When V2MoO8 in Cmm2 (+1% biaxial strain in the (001) plane) is calculated with GGA-PBEsol (remark: doubtful), the mean electronic dielectric constant ε_∞ is 6.695 and the n_avg (long-wavelength limit, mean over directions) is 2.587.
When ordered In0.5Al0.5S0.5Te0.5 in No. 6 ((001) biaxial strain, ε = +0.5%) is calculated with PET-OMAD-S+D3(BJ) (machine-learned potential), the ΔE vs. the undeformed cell is 0.229 meV per atom and the mean in-plane stress σ_∥ (positive = tensile) is 0.306 GPa.
When BaHfTe3 in No. 167 is calculated with GGA-PBEsol (remark: without LO-TO splitting), the highest optical phonon frequency at Γ is 183 1/cm.
When FrGaO2 in No. 122 (ε_biax = -3.6% in the (001) plane, all other strains zero) is calculated with HSE, the theoretical E_gap is 5.00 eV.
We ran WC on VReP2 in No. 164 and found that its theoretical E_gap is 0.00 eV.
We ran PET-OMAD-S (machine-learned potential) on Sr3BiO in No. 221 and found that its B_0 is 38 GPa.
We ran MACE-MPA-0 (machine-learned potential) on Zr2TiNi in No. 99 (remark: without LO-TO splitting) and found that its highest optical phonon frequency at Γ is 203 1/cm.
When RuRhGaGe in F-43m is calculated with GGA-PBEsol, the atomic volume is 13.5 Å3/atom.
When CSi2 in No. 141 is calculated with GGA-PBEsol, the atomic volume is 12.9 Å3/atom.
We ran HSE on Ba4BiAsO8 in No. 65 and found that its theoretical E_gap is 2.61 eV.
We ran PBEsol+SOC on Mo2IrRh in P4/mmm (+0.8% biaxial strain in the (001) plane) and found that its density of states within about 0.2 eV of the Fermi energy is 0.542 states/eV per atom and its average v_F is 6.586 10⁵ m/s.
When Sr2OTe in No. 129 (same cell size and shape as Ba2OTe) is calculated with r²SCAN (remark: doubtful: two programs disagree under PBEsol), the mean nearest-neighbor separation is 2.755 Å.
When In3Al3As4Sb2 in Cm is calculated with PET-OMat-S (machine-learned potential), the modulus of rigidity (Hill average) is 26.34 GPa, the aggregate Young's modulus Y (VRH) is 67.30 GPa, the Poisson's ratio (Hill) is 0.277, the empirical-model Hv is 3.978 GPa, the longitudinal wave velocity of the polycrystalline aggregate is 4.271 km/s and the transverse elastic wave velocity in the polycrystal is 2.371 km/s.
We ran PET-OMat-S (machine-learned potential) on TiNi3Al2 in P4/mmm (remark: without LO-TO splitting) and found that its highest optical phonon frequency at Γ is 318 1/cm.
When La5Lu3O12 in No. 6 is calculated with MACE-MPA-0+D3(BJ) (machine-learned potential), the atomic volume is 14.2 Å3/atom.
When Ti3S2Se4 in P-3m1 is calculated with rVV10, the frequency of the lowest Γ-point optical mode (negative values denote imaginary frequencies) is 25.08 1/cm.
When La2Sc2Sn2N in No. 139 is calculated with r²SCAN (remark: doubtful), the phonon resistivity ρ_ph perpendicular to c at T = 300 K is 135.8 micro-ohm cm, the c-axis ρ_e-ph at 300 K is 144.9 micro-ohm cm, the EPC constant λ is 0.407 and the electron mean free path at 300 K is 2.263 nm.
We ran GAM on TiSi3C4 in No. 156 and found that its atomic volume is 10.9 Å3/atom.
We ran r²SCAN on FeRh2In in R-3m (remark: not the ground state) and found that its magnetic moment per atom is 0.00 μ_B/atom.
When PbF3 in No. 225 is calculated with DD-RSH-CAM, the theoretical E_gap is 5.27 eV.
We ran PBEsol+D3 on ZnInAsSe in R3m and found that its ΔE_f is -0.36 eV per atom.
We ran rVV10 on ZrPt2S2Te4 in P3m1 (at 1.5 GPa) and found that its theoretical E_gap is 0.00 eV.
When Gd3Te2Se in No. 164 is calculated with PET-OMat-S (machine-learned potential) (remark: not the ground state), the ΔE_f is -1.57 eV per atom.
We ran r²SCAN on Ru2PtPd in No. 123 (same cell size and shape as Fe2PtPd) and found that its mean nearest-neighbor separation is 2.676 Å and its average nearest-neighbor distance at the 12-coordinate Ru site is 2.693 Å.
We ran PET-MAD-S 1.6 (machine-learned potential) on NbMo5PtAg in Pmm2 and found that its modulus of rigidity (Hill average) is 85.18 GPa, its aggregate Young's modulus Y (VRH) is 223.9 GPa, its Poisson's ratio (Hill) is 0.314, its longitudinal wave velocity of the polycrystalline aggregate is 5.241 km/s, its transverse elastic wave velocity in the polycrystal is 2.728 km/s and its Debye temperature derived from elastic moduli is 361.6 K.
When ordered Ti2Ni2InSb0.5P0.5 in No. 82 is calculated with PET-OMat-S+D3(BJ) (machine-learned potential), the second-order elastic constant C44 is 68.76 GPa, the Poisson's ratio (Hill) is 0.273, the longitudinal wave velocity of the polycrystalline aggregate is 5.771 km/s, the transverse elastic wave velocity in the polycrystal is 3.227 km/s and the Debye temperature derived from elastic moduli is 424.8 K.
When ordered Cd0.2Zn0.8Te in No. 160 is calculated with PBEsol+D3, the theoretical E_g^dir is 1.084 eV.
When Sc2InN3 in No. 139 is calculated with r²SCAN, the unit-cell edge length a is 3.223 Å, the unit-cell parameter c is 13.75 Å, the ρ_calc is 5.738 g/cc, the mean nearest-neighbor separation is 2.237 Å, the minimum first-shell distance around Sc is 2.216 Å and the d_max from Sc to its first coordination shell is 2.308 Å.
We ran r²SCAN on Ag3AuSe2 in R32 and found that its ΔE_f is -0.11 eV per atom. As measured, Ag3AuSe2 (I4132) has a formation enthalpy of -77.17 kJ/mol, or -0.1333 eV/atom (powder, 298.15 K, EMF of solid-state galvanic cells).
When BaCdOSe in P63mc (+1.5% biaxial strain in the (0001) plane) is calculated with r2SCAN+D4, the static dielectric constant κ is 11.3.
When Nb2Rh in No. 140 is calculated with PET-OMat-S (machine-learned potential), the B_0 is 193 GPa.
We ran mBEEF on FeNiAl2 in No. 123 and found that its atomic volume is 11.5 Å3/atom.